Computed values

We ran LDA on O replacing N (next to 2 Nb and 4 Ti) in Ti$_2$Nb$_2$CN$_3$ (I4/mmm) (substitution level 1/12) and found that its unit-cell edge length a is 4.309 Å, its c is 8.579 Å, its average bond length at the dopant site (6 nearest neighbors) is 2.254 Å and its atomic volume change ΔΩ/Ω$_0$ is 0.305 %. When In replacing Zn (site 3 of 4) in MgZn$_2$S$_3$ (R3m) (substitution level 1/16) is calculated with GGA-PBE, the unit-cell edge length a is 3.932 Å, the c is 57.91 Å, the average bond length at the dopant site (4 nearest neighbors) is 2.614 Å and the atomic volume change ΔΩ/Ω$_0$ is 1.943 %. When InGaPAs (R3m) is calculated with LDA, the unit-cell edge length a is 4.035 Å and the c is 19.96 Å. When cesium silver bismuth bromide (P4/mmm) is calculated with GGA-PBEsol, the unit-cell edge length a is 5.613 Å, the c is 11.40 Å, the density is 4.910 g cm⁻³, the avg. NN distance r$_{NN}$ is 2.978 Å and the mean interatomic distance between cesium and its 17 nearest neighbouring atoms is 4.190 Å. We ran GGA-PBEsol on Ga$_3$AsSb$_2$ (P3m1) and found that its unit-cell edge length a is 4.228 Å and its c is 10.35 Å. When HfSiO4 (Cmmm) is calculated with GGA-PBEsol, the unit-cell edge length a is 6.319 Å, the unit-cell edge length b is 6.495 Å and the c is 2.942 Å. We ran r²SCAN on Si replacing B in AlBN$_2$ (Pmc2$_1$) (substitution level 1/16) and found that its unit-cell edge length a is 2.844 Å, its unit-cell edge length b is 5.016 Å, its c is 4.571 Å, its average bond length at the dopant site (4 nearest neighbors) is 1.798 Å and its atomic volume change ΔΩ/Ω$_0$ is 1.356 %. When Sr$_2$ZrMnO$_6$ (P4/mmm) is calculated with GGA-PBE (remark: not the ground state), the unit-cell edge length a is 5.607 Å, the c is 4.074 Å, the density is 5.412 g cm⁻³, the avg. NN distance r$_{NN}$ is 2.117 Å and the mean interatomic distance between strontium and its 12 nearest neighbouring atoms is 2.830 Å. We ran GGA-PBE on Mg replacing Ga in ScInGaAlS$_6$ (R3) (substitution level 1/4) and found that its unit-cell edge length a is 6.352 Å, its c is 17.38 Å, its average bond length at the dopant site (6 nearest neighbors) is 2.557 Å and its atomic volume change ΔΩ/Ω$_0$ is 0.620 %. When P replacing C (site 3 of 6) in HfSiC$_2$ (P3m1) (dopant: P, 16.7%) is calculated with r²SCAN, the unit-cell edge length a is 3.372 Å, the c is 17.38 Å, the average bond length at the dopant site (4 nearest neighbors) is 2.334 Å and the atomic volume change ΔΩ/Ω$_0$ is 9.178 %. We ran GGA-PBE on a 2D slab of YCI and found that its unit-cell edge length a is 3.902 Å, its unit-cell edge length b is 7.315 Å and its distance between the outermost atomic planes is 6.953 Å. When sodium nitrite (Imm2) is calculated with r²SCAN (remark: doubtful), the unit-cell edge length a is 3.457 Å. As measured, it has a = 3.518, b = 5.382, c = 5.535 Å (120 K, on the paper's own axes). We ran r²SCAN on BiSi$_2$NbO$_8$ (I$\bar{4}$m2) and found that its unit-cell edge length a is 6.812 Å, its c is 5.981 Å, its density is 5.816 g cm⁻³, its avg. NN distance r$_{NN}$ is 1.733 Å and its closest atom–atom distance is 1.625 Å. We ran GGA-PBEsol on InGaAlP3 (P3m1) and found that its unit-cell edge length a is 3.956 Å and its c is 9.703 Å. We ran GGA-PBE on Al substituting for In in In2AsSb (P-4m2) (1 in 16) and found that its unit-cell edge length a is 4.511 Å, its c is 6.412 Å, its average bond length at the dopant site (4 nearest neighbors) is 2.624 Å and its atomic volume change ΔΩ/Ω$_0$ is -1.281 %. We ran GGA-PBE on NiZrF$_6$ (Fm$\bar{3}$m) and found that its unit-cell edge length a is 8.077 Å. When titanium cobalt antimonide (R3m) (biaxially strained by -2% in the ordered crystal's own (111) plane) is calculated with GGA-PBEsol, the unit-cell edge length a is 4.031 Å and the c is 10.26 Å. When Sb replacing Te (next to 3 Pt) in HfPtSe$_2$Te$_2$ (P3m1) (substitution level 1/8) is calculated with r2SCAN+D3(BJ), the unit-cell edge length a is 3.878 Å, the c is 11.75 Å, the average bond length at the dopant site (3 nearest neighbors) is 2.632 Å and the atomic volume change ΔΩ/Ω$_0$ is -2.334 %. We ran r²SCAN on Br replacing Se in Sn$_2$S$_3$Se (Imm2) (substitution level 1/4) and found that its unit-cell edge length a is 7.409 Å, its unit-cell edge length b is 7.558 Å, its c is 10.58 Å, its average bond length at the dopant site (3 nearest neighbors) is 2.901 Å and its atomic volume change ΔΩ/Ω$_0$ is 0.474 %. We ran GGA-PBEsol on C replacing Ge (next to 2 Si and 2 Sn) in SnSi$_2$Ge$_3$ (I$\bar{4}$m2) (biaxial ε$_∥$ = +1% on (001), doping level 1/15) and found that its unit-cell edge length a is 4.085 Å, its c is 16.63 Å, its average bond length at the dopant site (4 nearest neighbors) is 2.126 Å and its atomic volume change ΔΩ/Ω$_0$ is -2.796 %. When Cl replacing Se (site 4 of 5) in Pt$_3$TeSe$_5$ (P3m1) (dopant: Cl, 20%) is calculated with r2SCAN+D3(BJ), the unit-cell edge length a is 3.795 Å, the c is 15.50 Å, the average bond length at the dopant site (3 nearest neighbors) is 2.619 Å and the atomic volume change ΔΩ/Ω$_0$ is 0.231 %. When FePt4Ni3 (P-4m2) is calculated with GGA-PBE, the unit-cell edge length a is 3.789 Å, the c is 7.557 Å, the density is 15.49 g cm⁻³, the avg. NN distance r$_{NN}$ is 2.603 Å and the mean interatomic distance between nickel and its 12 nearest neighbouring atoms is 2.656 Å. When PtPdSi (I$\bar{4}$m2) is calculated with GGA-PBEsol, the unit-cell edge length a is 4.035 Å, the c is 5.589 Å, the density is 12.03 g cm⁻³, the avg. NN distance r$_{NN}$ is 2.454 Å and the closest atom–atom distance is 2.454 Å. When Cd5HgS3Te3 (Pm) is calculated with GGA-PBE, the unit-cell edge length a is 7.676 Å, the unit-cell edge length b is 4.454 Å and the c is 10.86 Å. When Pb$_5$Sn$_2$S$_4$Se$_3$ (C2) is calculated with GGA-PBEsol, the unit-cell edge length a is 7.267 Å, the unit-cell edge length b is 29.43 Å and the c is 4.194 Å. When MgCdSe$_2$ (P3m1) is calculated with GGA-PBE, the unit-cell edge length a is 4.321 Å, the c is 7.013 Å, the density is 4.315 g cm⁻³, the avg. NN distance r$_{NN}$ is 2.622 Å and the mean interatomic distance between selenium and its 4 nearest neighbouring atoms is 2.642 Å. We ran GGA-PBEsol on a 2D slab of Ga$_8$Se$_7$S and found that its unit-cell edge length a is 7.462 Å and its distance between the outermost atomic planes is 4.837 Å. We ran PBE+D3(BJ) on Mo3S5Se (Cm) and found that its unit-cell edge length a is 12.24 Å, its unit-cell edge length b is 3.173 Å, its c is 9.510 Å and its β angle of the conventional unit cell is 121.0 degrees. When Sb replacing Sn in TiSn$_2$Se$_6$ (P$\bar{3}$m1) (substitution level 1/8) is calculated with PBE+D3(BJ), the unit-cell edge length a is 3.733 Å, the c is 18.00 Å, the average bond length at the dopant site (6 nearest neighbors) is 2.736 Å and the atomic volume change ΔΩ/Ω$_0$ is 0.443 %. We ran PBE+D3(BJ) on P replacing Se in WMoSe$_2$Te$_2$ (P$\bar{6}$m2) (substitution level 1/8) and found that its unit-cell edge length a is 3.385 Å, its c is 12.94 Å, its average bond length at the dopant site (3 nearest neighbors) is 2.434 Å and its atomic volume change ΔΩ/Ω$_0$ is -1.621 %. We ran GGA-PBE on Mg3MnTe4 (P-4m2) and found that its unit-cell edge length a is 4.575 Å and its c is 12.83 Å. We ran GGA-PBEsol on Sb replacing Ni in nickel oxide (Fm$\bar{3}$m) (substitution level 1/16) (remark: not the ground state) and found that its unit-cell edge length a is 4.193 Å, its average bond length at the dopant site (6 nearest neighbors) is 2.060 Å and its atomic volume change ΔΩ/Ω$_0$ is 5.986 %.